Calculated properties

r2SCAN+D3(BJ)-ATM run on ordered Al0.5Ga0.5Sb in P3m1, no. 156 finished: softest optical mode frequency at q = 0 (negative if unstable) = 45.82 cm-1
PBE run on ordered AlSb0.25As0.75 in P-43m, no. 215, uniaxially strained by -3% along [001] finished: directionally averaged hole effective mass (harmonic mean) = 0.187 m_0, strain energy = 4.580 meV/atom, stress along the uniaxial loading direction (positive for tension) = -1.868 GPa
PBE run on Pt2BeSi in Fm-3m finished: formation energy from the elements = -0.45 eV atom⁻¹
PBE run on V2Fe8Co13B6 (vanadium iron cobalt boride) in Fm-3m, no. 225 finished: magnetic moment = 0.92 Bohr magnetons per atom
optB88-vdW run on NbReS2Se2 in P-6m2, no. 187 finished: volume = 20.7 A^3/atom
r²SCAN run on ZrTi2VSi4 (zirconium titanium vanadium silicide) in Pmm2, no. 25, under an applied pressure of 8 GPa finished: volume = 14.5 A^3/atom
SevenNet-0 (machine-learned potential) run on TaMoCN in R3m finished: volume = 10.9 A^3/atom
PBEsol run on Nd2O2S in P-3m1 finished: largest single-site spin moment (m_max) = 2.823 μ_B
PBEsol run on BaMnO3 in P63mc (remark: not the ground state) finished: largest single-site spin moment (m_max) = 2.688 μ_B, total-energy difference E − E_P63cm = 2.290 meV/atom; vs lab value: BaMnO3 (P63/mmc): ordered moment 1.31 μB (for Mn, 1.7 K, neutron powder diffraction)
WC run on Ge2Sb2S5, nanosheet finished: VBM depth below vacuum = 5.53 eV
PBEsol run on intermetallic LiNiSn2 in P-3m1, no. 164 finished: mean density of states in a window of roughly ±0.2 eV centred on EF = 0.458 states/eV per atom, avg. Fermi velocity vF = 7.071 10⁵ m/s
rVV10 run on intermetallic Co2Au3In3 in P3m1, no. 156, +3% [0001] uniaxial strain, lateral dimensions fixed finished: mean density of states in a window of roughly ±0.2 eV centred on EF = 0.679 states/eV per atom, spin polarisation near the Fermi level = -29.55 %, largest single-site spin moment (m_max) = 1.790 μ_B, stress along the uniaxial loading direction (positive for tension) = 1.940 GPa